Compound  Symmetry  Case  Functional  Remark  Result  observed
intermetallic NiAl  -  (110)-cut slab, about 14 Å thick, with platinum in place of the outermost aluminum  vdW-DF-C09  -  calculated electronic band gap 0.00 eV  -
orthorhombic GeSiO4  Cmmm, no. 65  -  PBEsol  -  formation energy from the elements -2.22 eV per atom  -
(11-20)-oriented trigonal mercury zinc telluride HgZnTe2 surface  P3m1, no. 156  slab thickness = 9.0 Å  HSE06  -  VBM depth below vacuum 5.73 eV  -
trigonal platinum mercury selenide Pt2HgSe3  P-3m1, no. 164  gold replacing platinum (Au_{Pt}) (6-fold site), doped with 25% gold  SCAN  -  density of states N(E) averaged over approximately E_F ± 0.4 eV 0.244 states/eV per atom  -
intermetallic MgAl5  -  (010)-cut slab, approx. thickness: 7 Å, orientation: {110} (parent cubic basis), substitution: In for outermost Al  LDA  -  density of states N(E) averaged over approximately E_F ± 0.2 eV 0.421 states/eV per atom  -
hafnium selenide HfSe2  -  neutral selenium vacancy (V_{Se}) in a sheet, biaxial strain ε_∥ = +1%, cell size 36 atoms  PBEsol  doubtful  total spin magnetic moment of the cell 0.473 μ_B; maximum local spin moment 0.028 μ_B  -
tetragonal nickel selenide NiSe  P4/nmm, no. 129  isolated sheet, 1L  PBE+D3(BJ)  doubtful  density of states N(E) averaged over approximately E_F ± 0.2 eV 1.408 states/eV per atom  -
Heusler Co2FeGe  Fm-3m, no. 225  gold replacing cobalt (Au_{Co}), 1 out of 16  SCAN  -  density of states N(E) averaged over approximately E_F ± 0.4 eV 0.334 states/eV per atom; spin polarization ratio near the Fermi energy -9.90 %; total spin magnetic moment of the cell 48.93 μ_B; maximum local spin moment 3.140 μ_B  -
B19 PtTi  Pmma, no. 51  neutral antisite titanium on the platinum sublattice (Ti_{Pt}), Ti-rich environment, 32 atoms per supercell  r²SCAN+SOC  doubtful: it includes the strain energy of another functional's geometry  E_f -0.05 eV  -
monoclinic cobalt phosphide CoP2  P21/c, no. 14  -  r2SCAN  -  volume 12.9 Å^3/atom  -
(11-20)-oriented trigonal calcium beryllium arsenide CaBe2As2 surface  P-3m1, no. 164  slab thickness = 3.9 Å  r2SCAN  -  electron affinity 2.31 eV  -
(010)-oriented monoclinic intermetallic TiTaAl6 surface  C2/m, no. 12  slab thickness = 9.5 Å  MACE-MPA-0 (machine-learned potential)  -  γ_surf 1.92 J m-2  -
(010)-oriented monoclinic ZnHg3Se2Te2 surface  Cm, no. 8  slab thickness = 10.9 Å  r²SCAN+rVV10  -  VBM depth below vacuum 5.29 eV  -
SnSSe  P3m1  sheet, 2 layers  HSEsol  -  calculated electronic band gap 1.46 eV  SnSSe (alloy, P-3m1): band gap 1.59 eV (nanostructure, diffuse reflectance)
AlGa2As2Sb  P1  -  AM05  -  volume 25.1 Å^3/atom  -
monoclinic SnGeS2Se2  C2/m, no. 12  -  GLLB-SC  -  m_h* (harmonic average over directions) 0.497 m_e  -